MACE-MPA-0 (machine-learned potential) predicts that Zn8AuAg7 in Pm-3m, no. 221 has a heat of formation of -0.07 eV per atom. HSE03 gives the (100) surface of In2GaAs3 in I-4m2 (6.3 Å film) an ionization potential of 5.14 eV. MACE-MPA-0 (machine-learned potential) gives Mg2CdO3 in R3, no. 146 a heat of formation of -2.20 eV per atom. DFT-PBE gives InGaO3 in R3c a lattice parameter a of 5.330 angstrom and a unit-cell parameter c of 14.04 angstrom. DFT-PBEsol predicts that diamond cubic Si in Fd-3m has a volume of 20.0 Å³ per atom. In the lab, Si (Fd-3m) shows a volume of 20.02 Å³/atom (diffraction). MACE-MPA-0 (machine-learned potential) predicts that a (0001) slab of quartz (silica) in P3221, no. 154 (thickness t = 5.4 Å) has a surface energy γ of 2.20 J m-2. As measured, SiO2 (quartz, P3121) has a mean surface energy of 0.78 J/m² (powder). DFT (r2SCAN) gives the (100) surface of InGa2As3 in I-4m2 (6.2 Å film) a surface energy γ of 0.69 J m-2. DFT (LDA) predicts that an atomically thin sheet of ordered GeSe0.75Te0.25 (remark: doubtful: the k-mesh, or the interpolation on it, may be too coarse) has an ionization potential of 4.44 eV. DFT-PBEsol gives N substituting for O in ZrO2 in P42/nmc (1 in 16) (remark: doubtful: the cells may differ in a second way, such as a distortion that only some of them made, so their differences needn't come from the stated change) a substitution energy of 5.36 eV. DFT-PBE predicts that MoHf in Cmmm, no. 65 has a calculated band-gap energy of 0.00 eV. DFT-PBEsol gives zinc-blende gallium bismuthide(110) surface in F-43m, no. 216 (thickness t = 13.4 Å) (remark: doubtful) a near-Fermi-level density of states (DOS, window half-width ≈ 0.2 eV) of 0.047 states/eV per atom. DFT-PBEsol predicts that orthorhombic MgSiN2 in Pna21 has a volume of 10.7 Å³ per atom.